crystal & symmetry & case & functional & remark & calculated band gap [eV] & experimental value \\
\hline
ScAlO$_{3}$ (scandium aluminate) & R3 & R3 configuration, 50% heteroatomic pairs & PBEsol & - & 4.46 & - \\
rutile titania & P4$_{2}$/mnm & - & r2SCAN0 & - & 4.38 & band gap 3.05 eV (rutile, crystalline) \\
GaLu3O6 & R3 & - & PBE0 & - & 6.53 & - \\
HfZrO4 & P-4m2 & -3% biaxial strain in the (100) plane & GW (G₀W₀@PBE) & - & 5.66 & - \\
InAuS$_{3}$ & Cc & -1.5% biaxial strain parallel to (001) & PBEsol & - & 1.17 & - \\
K2CuCl4 & P4/mmm & on the lattice of K2PdCl4 & HSE06 & - & 2.39 & - \\
GeSc2Se2Te2 & I-4m2 & -0.75% biaxial strain in the (001) plane & optB88-vdW & doubtful: so small a gap may close between the k-points & 0.04 & - \\
ScAs & Fm-3m & on the lattice of ScSb & LDA & - & 0.00 & - \\
ZrMo$_{3}$Fe$_{3}$Ge$_{6}$ & Cmm2 & [010], [100] shear strain component = +3.6% & rev-vdW-DF2 & not the ground state & 0.00 & - \\
VReSe$_{4}$ & P$\bar{6}$m2 & - & PBE & - & 0.00 & - \\
GeSe (germanium monoselenide) & - & two-dimensional structure, biaxial in-plane strain ε = +0.5% & LDA & - & 0.88 & - \\
InPO3 & R3m & - & HSE06@PBE & - & 1.96 & - \\
TaGe & Cmmm & - & rSCAN & - & 0.00 & - \\
CsCl-type LuAu & - & - & WC & - & 0.00 & band gap 0 eV (CsCl type, a metal, no gap) \\
TiMo$_{4}$ & R$\bar{3}$m & - & PW91 & - & 0.00 & - \\
Y3NbO7 & Cmmm & at 5 GPa & HSE06@PBE & - & 4.73 & - \\
As$_{3}$Sb & Pm & pressurized to 1 GPa & LDA & - & 0.00 & - \\
WMoTe4 & - & sheet & SCAN & - & 1.32 & - \\
Zn4SeTe3 & P3m1 & - & PBE & - & 0.71 & - \\
PdMg$_{4}$ & Ccce & - & rev-vdW-DF2 & - & 0.00 & - \\
Cs2NaYCl6 & Fm-3m & at 0.5 GPa & PBEsol & - & 5.03 & - \\
SnGe$_{3}$S$_{4}$ & Pm & - & GW (G₀W₀@PBEsol) & - & 1.25 & Ge0.75Sn0.25S (Pnma): band gap 1.4 eV (nanostructure, diffuse reflectance) \\
wurtzite germanium carbide & - & input structure: wurtzite (B4) & HSE03 & - & 3.04 & - \\
AlAsO$_{4}$ (aluminium arsenate) & P3$_{1}$21 & - & HSE06@PBE & - & 5.82 & - \\